A15 Nb3Sn in Pm-3n / r²SCAN / formation energy from the elements: -0.23 eV/atom [measured: NbSn0.3333 (alloy, Pm-3n): formation enthalpy = -21.59 kJ/mol (298 K, Knudsen effusion mass spectrometry at high temperature)]
SnHfTi2O8 in P3m1 / PBE / formation energy from the elements: -2.62 eV/atom
Zr2GeSiO8 in Imm2 / PBE (remark: doubtful: it includes the strain energy of another functional's geometry) / formation energy from the elements: -2.58 eV/atom
GeSb2SeTe3 in R3m / PET-MAD-S 1.6 (machine-learned potential) (remark: doubtful: it includes the strain energy of another functional's geometry) / formation energy from the elements: -0.12 eV/atom
Cs2Mg2BrCl2I3 in Pm / PBEsol / formation energy from the elements: -1.70 eV/atom
Zr5C2N3 in R-3m / PBEsol / formation energy from the elements: -1.57 eV/atom
orthorhombic IrSi / LDA / formation energy from the elements: -0.73 eV/atom [measured: formation enthalpy = -134 kJ/mol (298 K)]
Sb2S3 in R-3m, 2D sheet, layer number N = 1 / PBE+D3(BJ) / formation energy from the elements: -0.29 eV/atom
Y3TiCd5Si6 in P31m / PBEsol / formation energy from the elements: -0.28 eV/atom
Nb6AlIr in Pm-3 / r²SCAN / formation energy from the elements: -0.38 eV/atom
AgBi2S3Br in P2_1/m / PBE+D3(BJ) (remark: doubtful: it includes the strain energy of another functional's geometry) / formation energy from the elements: -0.53 eV/atom
corundum-type Ga2O3 / PBE / formation energy from the elements: -1.81 eV/atom [measured: Ga2O3 (monoclinic, C2/m): formation enthalpy = -2.2576 eV/atom (298 K)]
SrFeCO2 in P4/mmm / PBE (remark: doubtful: it includes the strain energy of another functional's geometry) / formation energy from the elements: -0.79 eV/atom
AuP2I in Pmma / PBEsol / formation energy from the elements: 0.04 eV/atom
Zr4TiN5 in R-3m / PBEsol / formation energy from the elements: -1.94 eV/atom
Zn2STe in R3m / LDA (remark: doubtful: it includes the strain energy of another functional's geometry) / formation energy from the elements: -0.44 eV/atom
GeIn2Te4 in R-3m, 2D sheet, layer number N = 1 / r²SCAN+rVV10 / formation energy from the elements: -0.23 eV/atom
HfZr3Se8 in P-3m1 / PBE+D3(BJ) / formation energy from the elements: -1.34 eV/atom
Y2ScIn3AlGaN8 in Cm / PBE / formation energy from the elements: -0.81 eV/atom
Tl2Ga2SeTe2S in Pm / PBEsol / formation energy from the elements: -0.43 eV/atom
ScInGaAlN4 in P2/m / PBE / formation energy from the elements: -0.60 eV/atom
CaMgRh4O8 in F-43m / r²SCAN (remark: doubtful: it includes the strain energy of another functional's geometry) / formation energy from the elements: -1.46 eV/atom
RhCuAg2 in Cmmm / PET-OMat-S (machine-learned potential) / formation energy from the elements: 0.20 eV/atom
Bi3SbSe3Te3 in Cm / PET-OMat-S (machine-learned potential) (remark: doubtful: it includes the strain energy of another functional's geometry) / formation energy from the elements: -0.27 eV/atom
Mg2SnSiN4 in Pc / PET-MAD-S 1.6 (machine-learned potential) / formation energy from the elements: -0.90 eV/atom
Ru2IrNiSi8 in P2/m / PBEsol / formation energy from the elements: -0.43 eV/atom
MgGe3O4 in Amm2 / LDA / formation energy from the elements: -1.69 eV/atom
Hf3Zr3O2 in P321 / PBEsol / formation energy from the elements: -1.48 eV/atom
Cu2InAl3 in Fmm2 / PBE (remark: doubtful: it includes the strain energy of another functional's geometry) / formation energy from the elements: -0.03 eV/atom
Sr6AlInN6 in P-6 / PBEsol / formation energy from the elements: -0.72 eV/atom
TiW3Ge8 in Pm / PBE+rVV10L (remark: doubtful: it includes the strain energy of another functional's geometry) / formation energy from the elements: -0.08 eV/atom
BiSbSeTe2 in P2_1/m, 2D sheet, layer number N = 1 / r²SCAN+rVV10 (remark: doubtful: it includes the strain energy of another functional's geometry) / formation energy from the elements: -0.18 eV/atom